Calculated properties

- NaKInGaF$_6$ [F-43m], +4.5% shear deformation between [001] and [110]: DFT-PBEsol min. optical phonon freq. at Γ (imag. as negative) -32.55 1/cm
- HfTiO4 [I-4m2]: MACE-MPA-0 (machine-learned potential) E$_{form}$ -3.5 eV atom⁻¹ [lab value: HfTiO4 (orthorhombic alpha-PbO2 type, disordered, Pbcn): formation enthalpy = -2034 kJ/mol (powder, 298 K, oxide-melt solution calorimetry with tabulated oxide enthalpies)]
- ZnHg$_2$S$_3$ [Cc]: DFT-PBEsol E$_{form}$ -0.4 eV atom⁻¹
- ZrTiMoCu [F-43m]: EAM (force field) isotropic aggregate V$_P$ 5.120 km/s, isotropic aggregate V$_S$ 2.521 km/s, Debye characteristic temperature from elastic data 329.6 K
- ordered Mg$_{0.5}$Cd$_{0.5}$Se [P-4m2], +0.75% (100) biaxial strain: PET-OMat-S (machine-learned potential) energy relative to the unstrained structure 0.711 meV per atom, mean in-plane normal stress in the tension-positive convention 0.538 GPa
- GeSbTe$_3$ [R3m], -1.6% uniaxial deformation along [1-100]: rVV10 density of states within about 0.2 eV of the Fermi energy 0.606 states/eV per atom, energy relative to the unstrained structure 0.808 meV per atom, uniaxial tensile stress (negative in compression) -0.497 GPa
- PbZn$_3$SeTe$_3$ [Pmm2]: DFT-r2SCAN theoretical density 5.781 g/cc, average nearest-neighbor distance 2.627 Å, a-axis lattice constant 4.406 Å, b 8.763 Å, cell length c 6.436 Å, mean Zn-site bond distance (CN = 4) 2.642 Å
- calcium hexafluorotitanate (CaTiF$_6$) [Fm-3m]: vdW-DF-cx (remark: without LO-TO splitting) ω$_{max}$(Γ) 649 1/cm